Computed values

* ordered W0.25Mo0.75O3 (Pm), (001)-plane biaxial strain: +1.2%: r2SCAN+rVV10 mean atomic volume 12.4 Å³/atom
* ordered Ga0.5Al0.5As (C222): HSE06 theoretical min. direct gap 1.746 eV
* Pb2Si3C2Ge3 (R3m): PBE ρ_calc 6.048 g cm⁻³, average nearest-neighbour interatomic distance 2.211 Å, lattice parameter along the a axis 3.538 Å, cell length c 56.28 Å, d_avg (Pb site to first-shell neighbours) 2.894 Å
* bct tin (I4/mmm): LDA+SOC B0 58 GPa; vs experiment: bulk modulus 56.65 GPa (body-centered tetragonal, high-pressure phase, extrapolated to zero pressure, diamond anvil XRD)
* Ge2Si (Imma), [001], [100] shear strain component = +2.25%: r2SCAN directionally averaged hole effective mass (harmonic mean) 0.134 m_e, energy relative to the unstrained structure 2.488 meV/atom, shear stress component 1.643 GPa
* LiZn (R-3m): LDA mean atomic volume 13.5 Å³/atom; vs experiment: LiZn (Fd-3m): volume 15.14 Å³/atom (diffraction)
* Pt5SSe6Te3 (P3m1), (0001)-plane biaxial strain: +0.5%: rev-vdW-DF2 D(E) averaged from about 0.4 eV below to about 0.4 eV above EF 0.358 states/eV per atom, energy relative to the unstrained structure 0.542 meV/atom, mean in-plane stress σ∥ (positive = tensile) 0.804 GPa
* PdNiSi2 (Pmn2_1), (100)-plane biaxial strain: +1%, cell clamped out of plane: PBE average nearest-neighbour interatomic distance 2.372 Å, smallest first-neighbour distance of silicon 2.371 Å, maximum first-shell bond length around silicon 2.739 Å